DFT results

Crystal	Space group	Method	Volume [Å³ per atom]	expt.
CuS$_{2}$	Pbcn	r2SCAN	16.6	CuS2 (P21): volume 15.46 Å³/atom (293 K, diffraction)
Ba2NdFe3O9	P-3c1	r2SCAN+U	12.2	-